DFT results

Crystal; Symmetry; System; Theory; Remark; top zone-centre optical mode [cm^-1]; expt.
TaO; R-3m; at 16 GPa; DFT-PBEsol; without LO-TO splitting; 407; -
Co₂NiZnN; P4/mmm; -; PET-OMat-S (machine-learned potential); without LO-TO splitting; 601; -
Y4In3GaSe2; Pm; +2.4% uniaxial strain along [010]; PET-OMat-S (machine-learned potential); without LO-TO splitting; 212; -
Zr₂S₃Te; P3m1; +1% biaxial strain in the (0001) plane, other dimensions held; rVV10; without LO-TO splitting; 306; -
KCuC₂; P4/mmm; -; LDA+SOC; without LO-TO splitting; 1989; KCuC2 (P42/mmc): highest zone-centre phonon = 1959 cm⁻¹ (powder, Raman)
Na2SrPbI6; R3; -; MACE-MPA-0 (machine-learned potential); without LO-TO splitting; 134; -
WAl; P4/mmm; -; SevenNet-0 (machine-learned potential); without LO-TO splitting; 291; -
wurtzite SiGe; P63mc; at 1 GPa; DFT-r2SCAN; without LO-TO splitting; 417; Si0.5Ge0.5 (diamond-type random alloy, Fd-3m): highest zone-centre phonon = 490 cm⁻¹ (film, 300 K, Raman scattering)
Ti₄C₂AsP; P-6m2; -; PET-OMAD-S (machine-learned potential); without LO-TO splitting; 597; -
Hf3PtS3Se5; P3m1; +1% biaxial strain in the (0001) plane; rVV10; without LO-TO splitting; 296; -
Cu₂As; Fm-3m; -; MACE-MPA-0 (machine-learned potential); without LO-TO splitting; 173; -
Nb2V3Al; R-3m; -; DFT-PBEsol; without LO-TO splitting; 457; -
WMo₂; Fd-3m; -; DFT-PBEsol; without LO-TO splitting; 396; -
ZnGaAlS₂O₂; C2; -2% biaxial strain in the (001) plane; DFT-PBEsol; without LO-TO splitting; 709; -
WMoPtAl; F-43m; -; MACE-MPA-0 (machine-learned potential); without LO-TO splitting; 250; -
AgGeSiP₃; Cm; -; PET-OMAD-S (machine-learned potential); without LO-TO splitting; 488; -